First-principles data

We ran r2SCAN+rVV10 on Lu3SeSF5 (No. 160) and found that its volume is 14.2 Å³ per atom.
When Lu3AgAu2In3 (P-62m) is calculated with DFT-r2SCAN, the volume is 21.8 Å³ per atom.
When Cs2TeO4 (Pnma) is calculated with DFT-r2SCAN, the volume is 23.9 Å³ per atom.
When La2SnCl2 (No. 164) is calculated with r2SCAN+rVV10, the volume is 30.5 Å³ per atom.
We ran DFT-r2SCAN on Mg5Tl (No. 146) and found that its volume is 23.5 Å³ per atom.
When TiNi3Si2 (P6/mmm) is calculated with DFT-r2SCAN, the volume is 12.3 Å³ per atom.
When NaIrPb (P4/nmm) is calculated with DFT-r2SCAN, the volume is 23.0 Å³ per atom.
We ran r2SCAN+rVV10 on CsNa2Bi (Fm-3m) and found that its volume is 33.5 Å³ per atom.
When PbPtCl6 (No. 166) is calculated with r2SCAN+rVV10, the volume is 26.6 Å³ per atom.
We ran r2SCAN+U on Ba4Ni3O9 (No. 44) and found that its volume is 14.2 Å³ per atom.
We ran rev-vdW-DF2 on CuBr (No. 70) and found that its volume is 22.0 Å³ per atom. In the lab, CuBr (F-43m) shows a volume of 23.09 Å³/atom (diffraction).
We ran DFT-r2SCAN on LaPtAu (No. 194) and found that its volume is 23.5 Å³ per atom.